Simulation summary

* A15 Mo3Al in Pm-3n: DFT-PBE heat of formation -0.24 eV per atom
* Co3Ni2 in C2/m: PET-OMat-S (machine-learned potential) heat of formation 0.00 eV per atom
* HfZrN in Pmn21: r2SCAN+SOC (remark: doubtful: it includes the strain energy of another functional's geometry) heat of formation -1.37 eV per atom
* SrBi2O4, sheet: DFT-PBEsol (remark: doubtful: it includes the strain energy of another functional's geometry) heat of formation -1.70 eV per atom
* In3Al4GaAs8 in #38: DFT (LDA) heat of formation -0.34 eV per atom
* B20 rhodium germanide in #198: DFT-PBEsol heat of formation -0.56 eV per atom; vs measured: RhGe (Pnma): formation enthalpy = -110 kJ/mol (by direct synthesis calorimetry)
* ScBi3O4S2 in #38: MACE-MPA-0 (machine-learned potential) heat of formation -1.53 eV per atom
* CuInGe2O6 in #146: SCAN (remark: doubtful: it includes the strain energy of another functional's geometry) heat of formation -1.59 eV per atom
* W3Au5 in #229: DFT-r2SCAN heat of formation 0.80 eV per atom
* ordered Sn0.5Ge0.5O2 in #13: DFT-r2SCAN (remark: doubtful: it includes the strain energy of another functional's geometry) heat of formation -1.86 eV per atom
* Ba2SrSn3O9 in P-3m1: PBE+D3(BJ) heat of formation -2.28 eV per atom
* ullmannite-type PdSbS in #198: DFT-PBEsol (remark: doubtful: it includes the strain energy of another functional's geometry) heat of formation -0.45 eV per atom
* Mg2H4MoWO10 in #1: DFT-PBEsol (remark: doubtful: it includes the strain energy of another functional's geometry) heat of formation -1.96 eV per atom
* Ti2NbCN2 in #71: DFT-PBEsol heat of formation -1.45 eV per atom
* PdPtSTe in #160: rev-vdW-DF2 heat of formation -0.26 eV per atom
* SrSbSe2F in #129, two-dimensional (2D) nanosheet, number of layers: 1: r2SCAN+D3(BJ) heat of formation -1.87 eV per atom